{"formula": "AlGaZn2", "sg": "C2/m", "case": "under 4 GPa pressure", "xc": "MACE-MPA-0 (machine-learned potential)", "remark": "without LO-TO splitting", "ω_max(Γ) [cm⁻¹]": 254}
{"formula": "RuSe2", "sg": "C2/m", "xc": "rVV10", "remark": "without LO-TO splitting", "ω_max(Γ) [cm⁻¹]": 298}
{"formula": "ScTi2Zn6", "sg": "P6/mmm", "xc": "DFT-PBEsol", "remark": "without LO-TO splitting", "ω_max(Γ) [cm⁻¹]": 261}
{"formula": "MgSSeZn", "sg": "P1", "case": "with the lattice vectors of MgCdSeS", "xc": "DFT-PBEsol", "remark": "without LO-TO splitting", "ω_max(Γ) [cm⁻¹]": 298}
{"formula": "Al2B3N5", "sg": "Imm2", "case": "+2% biaxial strain in the (001) plane", "xc": "DFT-r2SCAN", "remark": "without LO-TO splitting", "ω_max(Γ) [cm⁻¹]": 1053}
{"formula": "Sc3SeTe2", "sg": "P-3m1", "xc": "vdW-DF3-opt2", "remark": "without LO-TO splitting", "ω_max(Γ) [cm⁻¹]": 238}
{"formula": "BaO", "sg": "P6_3/mmc", "xc": "PET-OMAD-S+D3(BJ) (machine-learned potential)", "remark": "without LO-TO splitting", "ω_max(Γ) [cm⁻¹]": 278, "measured": "BaO (Fm-3m): highest zone-centre phonon 146 cm⁻¹ (infrared TO mode)"}
{"formula": "Sr2YAgF8", "sg": "I4/mmm", "xc": "DFT-PBEsol", "remark": "without LO-TO splitting", "ω_max(Γ) [cm⁻¹]": 415}
{"formula": "In3P2As", "sg": "Imm2", "xc": "DFT-PBEsol", "remark": "without LO-TO splitting", "ω_max(Γ) [cm⁻¹]": 322}
{"formula": "GeSn2", "sg": "P3m1", "case": "under uniaxial strain of +1.5% in the [0001] direction", "xc": "DFT-r2SCAN", "remark": "without LO-TO splitting", "ω_max(Γ) [cm⁻¹]": 222}
{"formula": "ZrAu3", "sg": "P63/mmc", "xc": "PET-MAD-S 1.6 (machine-learned potential)", "remark": "without LO-TO splitting", "ω_max(Γ) [cm⁻¹]": 176}
{"formula": "HfNi2P2", "sg": "P-3m1", "xc": "PET-OMAD-S (machine-learned potential)", "remark": "without LO-TO splitting", "ω_max(Γ) [cm⁻¹]": 400}
{"formula": "LiLuNiSn", "sg": "F-43m", "case": "biaxially strained by -1% in the (001) plane", "xc": "SevenNet-l3i5 (machine-learned potential)", "remark": "without LO-TO splitting", "ω_max(Γ) [cm⁻¹]": 376}
{"formula": "Al8CuTi2", "sg": "P4/mmm", "xc": "DFT-PBEsol", "remark": "without LO-TO splitting", "ω_max(Γ) [cm⁻¹]": 353}
{"formula": "CuO6V2", "sg": "P-1", "case": "under uniaxial strain of -0.5% in the [001] direction", "xc": "DFT-HSE06", "remark": "without LO-TO splitting", "ω_max(Γ) [cm⁻¹]": 1040}
{"formula": "BeCu2", "sg": "I4/mmm", "xc": "DFT-HSE06", "remark": "without LO-TO splitting", "ω_max(Γ) [cm⁻¹]": 443}
{"formula": "Mn3Rh", "sg": "Pm-3m", "case": "under biaxial strain of +2.25% in the (001) plane, other dimensions fixed", "xc": "MACE-MPA-0 (machine-learned potential)", "remark": "without LO-TO splitting", "ω_max(Γ) [cm⁻¹]": 177}
{"formula": "Al2As3Ga", "sg": "Immm", "xc": "DFT-r2SCAN", "remark": "without LO-TO splitting", "ω_max(Γ) [cm⁻¹]": 238}
{"formula": "MnV3Zr2", "sg": "R-3m", "xc": "DFT-PBEsol", "remark": "without LO-TO splitting", "ω_max(Γ) [cm⁻¹]": 311}
{"formula": "PtTa", "sg": "P4/nmm", "xc": "DFT-PBEsol", "remark": "without LO-TO splitting", "ω_max(Γ) [cm⁻¹]": 181}
{"formula": "CuGeTi2", "sg": "P4/mmm", "xc": "HSEsol", "remark": "without LO-TO splitting", "ω_max(Γ) [cm⁻¹]": 346}
{"formula": "MgCu3B", "sg": "Amm2", "xc": "MACE-MPA-0 (machine-learned potential)", "remark": "without LO-TO splitting", "ω_max(Γ) [cm⁻¹]": 478}
{"formula": "Hg3S4Se2Zn3", "sg": "P3m1", "xc": "PET-MAD-S 1.6 (machine-learned potential)", "remark": "without LO-TO splitting", "ω_max(Γ) [cm⁻¹]": 319}
{"formula": "GaPt3", "sg": "Pm-3m", "case": "with the lattice vectors of Pt3Sn", "xc": "DFT-r2SCAN", "remark": "without LO-TO splitting", "ω_max(Γ) [cm⁻¹]": 150}
{"formula": "InNbO4", "sg": "Pnc2", "xc": "r²SCAN+D3(BJ)-ATM", "remark": "without LO-TO splitting", "ω_max(Γ) [cm⁻¹]": 840, "measured": "InNbO4 (P2/c): highest zone-centre phonon 817 cm⁻¹ (powder, Raman spectroscopy)"}
{"formula": "C2NTi3", "sg": "P-3m1", "xc": "DFT-HSE06", "remark": "without LO-TO splitting", "ω_max(Γ) [cm⁻¹]": 729}
{"formula": "AlCoPtTi", "sg": "I-4m2", "xc": "DFT-r2SCAN", "remark": "without LO-TO splitting", "ω_max(Γ) [cm⁻¹]": 365}
{"formula": "CsScC2S6", "sg": "R-3", "xc": "DFT-PBEsol", "remark": "without LO-TO splitting", "ω_max(Γ) [cm⁻¹]": 896}
{"formula": "Cd2MgTe5Zn2", "sg": "R3m", "xc": "PET-MAD-S 1.6 (machine-learned potential)", "remark": "without LO-TO splitting", "ω_max(Γ) [cm⁻¹]": 284}
{"formula": "NbRh3", "sg": "Pm-3m", "case": "biaxially strained by +3% in the (110) plane", "xc": "PET-OMat-S (machine-learned potential)", "remark": "without LO-TO splitting", "ω_max(Γ) [cm⁻¹]": 217}
{"formula": "Se2Te2TiW", "sg": "P-6m2", "case": "with the lattice vectors of NbWSe2Te2", "xc": "rVV10", "remark": "without LO-TO splitting", "ω_max(Γ) [cm⁻¹]": 270}
{"formula": "Ca5SrTe6", "sg": "C2/m", "xc": "DFT-PBEsol", "remark": "without LO-TO splitting", "ω_max(Γ) [cm⁻¹]": 213}